Compound	Space group	System	Functional	Remark	Result	lab value
PtSn2	P31m	using the PtBi2 cell parameters	LDA	-	electronic density of states near the Fermi level (within about 0.4 eV) 0.532 states/eV per atom	-
BiFe2AlO6	R3	-	HSE	-	magnetic moment per atom 0.00 Bohr magnetons per atom	-
SrMg2CO	P3m1	(10-10) in-plane biaxial strain of -2.4%, no out-of-plane cell relaxation	SevenNet-0 (machine-learned potential)	without LO-TO splitting	top zone-centre optical mode 558 cm⁻¹	-
rutile GeO2	P4_2/mnm	-	GW (G0W0@PBE)	-	theoretical E_gap 3.13 eV	band gap = 4.6 eV (rutile, single crystal, spectroscopic ellipsometry)
PbV2SnO6	Fm-3m	-	LDA	-	magnetic moment per atom 0.06 Bohr magnetons per atom	-
InTe	P-6m2	-	GW (G0W0@PBEsol)	-	theoretical E_gap 0.65 eV	InTe (I4/mcm): band gap = 0.22 eV (polycrystal, optical absorption)
In4GaPAs4	I4mm	-4.5% uniaxial strain along [100]	GGA-PBEsol	-	electronic density of states near the Fermi level (within about 0.2 eV) 0.499 states/eV per atom; strain-induced change in total energy 8.364 meV per atom; uniaxial stress (tension positive) -2.909 GPa	-
PbZnSeTe	R3m	-	GGA-PBEsol	-	electronic density of states near the Fermi level (within about 0.2 eV) 0.106 states/eV per atom	-
PbO	-	2D sheet, uniaxial strain of +2% parallel to the shortest primitive vector	GGA-PBEsol	-	strain-induced change in total energy -0.079 meV per atom; uniaxial stress (tension positive) -0.041 N/m	-
HfGeSi2O8	P3m1	-	SCAN	-	conduction-band effective mass 0.67 m0	-
double perovskite Ba2MgWO6	Fm-3m	+0.8% biaxial strain in the (001) plane	GGA-PBEsol	-	εs 22.5	unstrained Ba2MgWO6 (complex perovskite, Fm-3m): static permittivity = 19 (at microwave frequency)
MgI2	R-3m	(0001) biaxial strain, ε = +1.5%	PBE+D3(BJ)	-	out-of-plane strain normal to (0001) -0.842 %	-
h-BN	P6_3/mmc	-	PET-OMAD-S (machine-learned potential)	doubtful: it includes the strain energy of another functional's geometry	energy relative to the R3m phase 5.97 meV per atom	-
ordered Mg0.5Zn0.5O	P3m1	ordered P3m1 structure with 33% unlike-atom pairs	rigid-ion Morse (force field)	-	total energy with respect to the P3m1 configuration with 17% unlike-atom pairs -0.166 meV per atom	-
SnCuPF	P4/mmm	-	CHGNet 0.3.0 (machine-learned potential)	without LO-TO splitting	top zone-centre optical mode 289 cm⁻¹	-
Zr2Ti2Hf3Si5	C2	at a pressure of 6 GPa	GGA-PBEsol	-	electronic density of states near the Fermi level (within about 0.4 eV) 0.681 states/eV per atom	-
CoCuIn2	P-6m2	at 9 GPa	PET-OMat-S (machine-learned potential)	-	volume per atom 15.8 Å³ per atom	-
BaSrZrPbO6	F-43m	-	r²SCAN	-	volume per atom 15.0 Å³ per atom	-
Ag11CuSn4	Pmm2	(001) biaxial strain, ε = -1.2%	GGA-PBE	-	unit-cell edge length a 4.737 Å; lattice constant b 5.988 Å; lattice parameter c 10.63 Å; mass density 9.502 g cm⁻³; mean distance to the closest neighbouring atom 2.932 Å; minimum first-shell distance around Sn 2.925 Å	-
Cd2ZnTe3	I-4m2	-2% strain applied along the [001] axis	GGA-PBEsol	-	conduction-band effective mass 0.06 m0	-
CaSrTi2O6	P4mm	+3% biaxial strain in the (001) plane	GGA-PBE	-	out-of-plane strain normal to (001) -3.429 %	-
Gd2TiAlO6	P4/mmm	-	GGA-PBEsol	-	formation energy from the elements -3.26 eV per atom	-
Ti2CoCu	P4/mmm	-2% strain applied along the [100] axis	EAM (force field)	-	strain-induced change in total energy 0.627 meV per atom; uniaxial stress (tension positive) -0.612 GPa	-
BaCaTi2O6	P4mm	(001) biaxial strain, ε = -1%	rigid-ion Morse (force field)	doubtful: it relaxed to a cell whose proportions differ from the given one's by over 8%	strain-induced change in total energy 1.962 meV per atom; average in-plane normal stress (+ tensile, − compressive) -2.634 GPa	-